HgZn$_3$S$_3$Se in P3m1, No. 156 by optB88-vdW -> bulk elastic modulus 61 GPa
TiNbO4 in Pmn21 by PET-OMat-S (machine-learned potential) -> bulk elastic modulus 206 GPa
Hg$_2$GaAlO$_4$ in P-3m1, No. 164 by SevenNet-l3i5 (machine-learned potential) -> bulk elastic modulus 128 GPa
AlB2-type HfB2 in P6/mmm by GGA-PBEsol -> bulk elastic modulus 266 GPa; vs measured: bulk modulus = 222 GPa
Mg2STe in R3m by RPBE -> bulk elastic modulus 37 GPa
SrNiPt in Imma, No. 74 by SevenNet-0 (machine-learned potential) -> bulk elastic modulus 98 GPa
δ′-NbN by DFT-LDA -> bulk elastic modulus 357 GPa; vs measured: NbN (hexagonal epsilon-NbN, P63/mmc): bulk modulus = 373.3 GPa (ceramic, 300 K, ultrasonic interferometry)
La$_2$PtZn in P4/mmm, No. 123 by PET-OMat-S (machine-learned potential) -> bulk elastic modulus 58 GPa